r2SCAN meta-GGA run on monoclinic Hf4Nb2Al3C3 (No. 15), neutral Al_{i}, 24-atom cell, from the pure elements (remark: doubtful) finished: E_f = 1.00 eV
mBEEF run on PdTe2 (P-3m1), Be substituting for Pd, 1 in 9 (remark: doubtful: it includes the strain energy of another functional's geometry) finished: substitutional energy = 1.38 eV
HSE06 hybrid DFT run on tetragonal BeCN2 (No. 122) finished: calculated Eg (direct) = 5.922 eV
DFT (PBEsol) run on rhombohedral Sc6ReO12 (No. 148), (10-11) facet, 11.7 Å film finished: VBM depth below vacuum = 4.64 eV
PET-OMat-S (machine-learned potential) run on monoclinic SrCa2YSe4 (No. 10), neutral Ca_{Y}, 32-atom cell, from the pure elements finished: E_f = -0.63 eV
MACE-MPA-0 (machine-learned potential) run on tetragonal SrRhNiSb2 (No. 129) finished: formation energy = -0.65 eV/atom
SOGGA run on tetragonal Mg4Co (No. 87) finished: density of states within about 0.4 eV of the Fermi energy = 0.569 states/eV per atom
HSE06 hybrid DFT run on orthorhombic Ag2GeS3 (No. 36) finished: calculated maximum gap around the Fermi energy = 1.702 eV, calculated occupied-unoccupied gap = 1.702 eV; vs experiment: band gap = 2.04 eV (powder, UV-vis diffuse reflectance)
DFT (PBEsol) run on tetragonal Ca4Mg (No. 87), (100) facet, 9.6 Å film finished: electron work function = 2.72 eV
EAM (force field) run on tetragonal Fe4CoNi11 (No. 123) finished: G_VRH = 68.36 GPa, Young's modulus (Voigt–Reuss–Hill average) = 179.4 GPa, elastic stiffness coefficient c11 = 201.0 GPa, elastic stiffness coefficient c12 = 139.2 GPa, elastic stiffness coefficient c13 = 138.7 GPa, elastic stiffness coefficient c33 = 200.4 GPa
DFT (PBEsol) run on rhombohedral Sc5Hf3N8 (No. 166), F_{N} (next to 2 Hf and 4 Sc), 1 in 16 finished: density of states within about 0.4 eV of the Fermi energy = 0.239 states/eV per atom
HSE06 hybrid DFT run on L12 TiPd3 (No. 221), (311) facet, 7.0 Å film finished: density of states within about 0.2 eV of the Fermi energy = 0.355 states/eV per atom
r2SCAN meta-GGA run on monoclinic Nb2NiAs (No. 11), (010) facet, 3.6 Å film finished: electron work function = 4.11 eV
MS-B86bl run on trigonal ordered Cs1.5Rb0.5NaAs (No. 156) (remark: doubtful: it includes the strain energy of another functional's geometry) finished: formation energy = -0.29 eV/atom
optPBE-vdW run on tetragonal aluminum antimonide (AlSb) (No. 136), (100) facet, 18.7 Å film (remark: doubtful: it includes the strain energy of another functional's geometry) finished: surface energy γ = 0.51 J/m²
HSE06 hybrid DFT run on trigonal Sr2Pd6Ge3 (No. 157), Zr_{Sr}, 1 in 6 finished: density of states within about 0.4 eV of the Fermi energy = 0.393 states/eV per atom